DFT results

Calculations on 1T-NbSe2 (space group P-3m1) with GFN1-xTB (tight binding) yield a cell volume per atom of 17.3 Å3/atom. In the lab, NbSe2 (P-6m2) shows a volume of 22.24 Å³/atom (diffraction). With HSE06+D3(BJ), we obtain for Ti3S2Se4 (space group P-3m1) (remark: without LO-TO splitting) a highest phonon wavenumber at q = 0 (without LO–TO splitting) of 412 1/cm. Calculations on Mo3Cu intermetallic (space group Immm) (on the lattice of Mo3Ag) with r2SCAN yield an electron-phonon coupling parameter of 0.844 and an electron mean free path λ (300 K) of 2.943 nm. Calculations on KAgRbIrH6 (space group F-43m) with r2SCAN yield a theoretical E_g (direct) of 3.032 eV. Calculations on HgZnS2 (mercury zinc sulfide) (space group Pna21) with r2SCAN+rVV10 yield an E_form of -0.64 eV/atom. Calculations on C54 TiSi2 (+2.4% uniaxial strain along [001]) with r2SCAN (remark: doubtful) yield a strain energy E_s of 9.272 meV atom⁻¹. Calculations on W2MoPt intermetallic (space group P4/mmm) with r2SCAN (remark: without LO-TO splitting) yield a highest phonon wavenumber at q = 0 (without LO–TO splitting) of 222 1/cm. With HSE06, we obtain for Nb2Ru3Co intermetallic (space group R-3m) a compression modulus of 284 GPa. With PET-OMat-S (machine-learned potential), we obtain for HgAl2SeTe3 (space group P1) (remark: without LO-TO splitting) a highest phonon wavenumber at q = 0 (without LO–TO splitting) of 336 1/cm. Calculations on Zr2AgAl intermetallic (space group Cmmm) with r2SCAN yield an electronic density of states near the Fermi level (within about 0.4 eV) of 0.735 states/eV per atom. Calculations on YCuTeS (space group Cm) with MS-PBEl yield an E_form of -1.12 eV/atom. Calculations on Mo6AlGe (molybdenum aluminum germanide) (space group Pm-3) with MS1 yield an electronic density of states near the Fermi level (within about 0.4 eV) of 0.454 states/eV per atom and an excess enthalpy over a mechanical mixture of Pm-3n Mo3Ge and Pm-3n Mo3Al of -13.22 meV atom⁻¹. With r2SCAN, we obtain for AlTiPt6 (space group P4/mmm) (on the lattice of MgTiPt6) an electronic density of states near the Fermi level (within about 0.2 eV) of 0.498 states/eV per atom. With HSE06, we obtain for Y2In3Al3 intermetallic (space group Pmmm) a theoretical band-gap energy of 0.00 eV. With PET-OMat-S+D3(BJ) (machine-learned potential), we obtain for F (space group I4/m) (at 0.5 GPa) (remark: without LO-TO splitting) a highest phonon wavenumber at q = 0 (without LO–TO splitting) of 973 1/cm. With HSE06, we obtain for MgSc2Ni intermetallic (space group P4/mmm) a theoretical band-gap energy of 0.00 eV. With SevenNet-0 (machine-learned potential), we obtain for CoIr3Sb4Se4 (space group R3) an E_form of -0.42 eV/atom. With PBE0, we obtain for Mg2ZnCdPt2O8 (space group Imm2) a lowest q = 0 optical phonon frequency ν_opt (minus sign if imaginary) of 116.2 1/cm. Calculations on SrNiGaGe2 (strontium nickel gallium germanide) (space group I4mm) with PBEsol yield an electronic density of states near the Fermi level (within about 0.2 eV) of 0.318 states/eV per atom, an isotropic shear modulus μ (Hill approximation) of 43.91 GPa, a Young's modulus (Voigt–Reuss–Hill average) of 111.5 GPa, an elastic constant C11 of 142.7 GPa, an elastic constant C12 of 40.43 GPa and an elastic constant C13 of 54.37 GPa. With r2SCAN, we obtain for FeAg2Cu (space group P4/mmm) an E_form of 0.27 eV/atom. With CHGNet 0.3.0 (machine-learned potential), we obtain for CuMnAs (copper manganese arsenide) (space group P4/nmm) (-3% biaxial strain in the (001) plane) (remark: not the ground state) a strain energy E_s of 7.584 meV atom⁻¹ and an average in-plane normal stress (+ tensile, − compressive) of -2.352 GPa. With r2SCAN, we obtain for MgCu2GeSe4 (space group I-42m) (+3% uniaxial strain along [001], other dimensions held) (remark: without LO-TO splitting) a highest phonon wavenumber at q = 0 (without LO–TO splitting) of 285 1/cm. Calculations on Zr3O (zirconium oxide) (space group R-3c) with HSE06 yield an E_form of -1.48 eV/atom. With rVV10, we obtain for As4S3O (space group P1) (-3% biaxial strain in the (001) plane) (remark: without LO-TO splitting) a highest phonon wavenumber at q = 0 (without LO–TO splitting) of 496 1/cm. With BEEF-vdW, we obtain for VNb2C2 (vanadium niobium carbide) (space group R-3m) a theoretical band-gap energy of 0.00 eV. With PBEsol, we obtain for BeZnGe2Bi4 (space group I-4) a lowest q = 0 optical phonon frequency ν_opt (minus sign if imaginary) of 35.65 1/cm. With r2SCAN, we obtain for AlInGa2S4Se2 (space group P1) an electron effective mass m* of 0.24 mₑ. With vdW-DF-cx, we obtain for AsOBr (space group P4/nmm) an E_form of -0.91 eV/atom. With GFN1-xTB (tight binding), we obtain for GeC (space group R-3m) a cell volume per atom of 12.9 Å3/atom. With WC, we obtain for ScSbSe (space group P4/nmm) (+3% uniaxial strain along [001]) an electronic density of states near the Fermi level (within about 0.2 eV) of 0.436 states/eV per atom. With revTPSS, we obtain for LaSnSbO6 (space group P312) (remark: doubtful: it includes the strain energy of another functional's geometry) an E_form of -2.19 eV/atom. With HISS, we obtain for MgZn2WAs4 (magnesium zinc tungsten arsenide) (space group I-42m) (remark: doubtful) a theoretical band-gap energy of 0.30 eV.